{"formula": "Se3Te2", "sg": "No. 9", "xc": "HSE06+D3(BJ)", "calculated band gap [eV]": 1.40, "experimental value": "Te0.4Se0.6 (alloy, P3121): band gap 1.25 eV (film, transmittance and reflectance)"}
{"formula": "ordered Mg0.6Zn0.3Hg0.1S0.2Te0.8", "sg": "No. 8", "case": "-2% biaxial strain in the (100) plane", "xc": "DD-r2SCANH+SOC", "calculated band gap [eV]": 1.27}
{"formula": "Zr3Se2Te4", "sg": "P-3m1", "case": "-2.25% biaxial strain in the (0001) plane", "xc": "LDA", "calculated band gap [eV]": 0.00}
{"formula": "Fe2CoPd3", "sg": "No. 10", "xc": "optPBE-vdW", "calculated band gap [eV]": 0.00}
{"formula": "BaMgAg2V2O8", "sg": "P-3", "case": "+1.6% uniaxial strain along [0001]", "xc": "PBEsol+U", "calculated band gap [eV]": 2.64}
{"formula": "C9H11ClN2O", "sg": "No. 2", "case": "at 1 GPa", "xc": "HISS", "calculated band gap [eV]": 3.92}
{"formula": "D019 Ni3Sn", "case": "+2% uniaxial strain along [0001], other dimensions held", "xc": "r²SCAN", "calculated band gap [eV]": 0.00, "experimental value": "unstrained Ni3Sn (P63/mmc): band gap 0 eV (a metal, no gap)"}
{"formula": "MgPt4PdSb", "sg": "No. 123", "case": "+1.5% biaxial strain in the (001) plane", "xc": "SCAN", "calculated band gap [eV]": 0.00}
{"formula": "SeOF2", "sg": "P21/m", "xc": "HSE12", "calculated band gap [eV]": 6.23}
{"formula": "TiNb4", "sg": "No. 87", "case": "at 1.5 GPa", "xc": "OFR2", "calculated band gap [eV]": 0.00}
{"formula": "C3H7AsO2", "sg": "P-1", "xc": "DD-PBE0", "calculated band gap [eV]": 7.43}
{"formula": "Ba2MgSeO6", "sg": "No. 225", "case": "+1.2% biaxial strain in the (001) plane", "xc": "HSE", "calculated band gap [eV]": 2.50}
{"formula": "Mg2SnSe4", "sg": "Cmc21", "xc": "GW (G0W0@HSE06)", "calculated band gap [eV]": 1.10}
{"formula": "KScIn2Br6", "sg": "No. 146", "case": "at 1.5 GPa", "xc": "GW (G0W0@PBEsol)", "calculated band gap [eV]": 4.43}
{"formula": "MoSi3C4", "sg": "No. 25", "case": "Pm order", "xc": "HSE", "calculated band gap [eV]": 0.00}
{"formula": "C10H5ClS3", "sg": "No. 2", "xc": "BEEF-vdW", "calculated band gap [eV]": 0.99}